Calculated properties

PBEsol gives RuMn3N (C2) (remark: not the ground state; doubtful: it includes the strain energy of another functional's geometry) an E_form of 0.11 eV per atom.
LDA predicts that SrSnO2 (P4mm) (remark: doubtful: it relaxed to a cell whose proportions differ from the given one's by over 8%) has a cell volume per atom of 15.5 A^3/atom.
Stillinger-Weber (force field) predicts that 18R-zinc(II) sulfide (+1.5% biaxial strain in the (0001) plane) has a cell volume per atom of 20.0 A^3/atom. Experiment gives unstrained ZnS (16-layer polytype, P63mc) a volume of 19.78 Å³/atom (diffraction).
MACE-MPA-0 (machine-learned potential) predicts that hcp Mg (P63/mmc) has a cell volume per atom of 22.8 A^3/atom. In the lab, it shows a volume of 23.79 Å³/atom (diffraction).
PBE gives AlB2-type tantalum diboride (P6/mmm) (at 4 GPa) an a of 3.084 Å, a unit-cell parameter c of 3.310 Å, a calculated density of 12.34 g/cm^3, a mean nearest-neighbour distance of 1.997 Å, a distance from tantalum to the closest atom in its first coordination shell of 2.431 Å and a maximum first-shell Ta–neighbour separation r_max of 2.431 Å. As measured, TaB2 (P6/mmm) at ambient pressure has a density of 12.38 g/cm³. As measured, TaB2 (hexagonal, P6/mmm) at ambient pressure has a = 3.078 Å.
PBEsol gives hunchunite (Au2Pb) a VRH Poisson's ratio of 0.395, a polycrystalline longitudinal sound velocity of 2.943 km s⁻¹, a transverse acoustic velocity v_T in polycrystalline form of 1.226 km s⁻¹ and an elastic Debye temperature θ_D of 149.8 K. In experiments on Au2Pb (orthorhombic distorted Laves phase, Pbcn), the Debye temperature is 139.6 K (single crystal, calorimetric, specific heat).
PBE predicts that ordered Sr0.75Ca0.25Se (Cmmm) (-1.6% biaxial strain in the (001) plane) has an energy difference ΔE with respect to the unstrained lattice of 4.751 meV atom⁻¹ and a mean in-plane stress (negative in compression) of -1.476 GPa.
rev-vdW-DF2 gives AlB4N4Sb (Cm) an E_form of -0.47 eV per atom.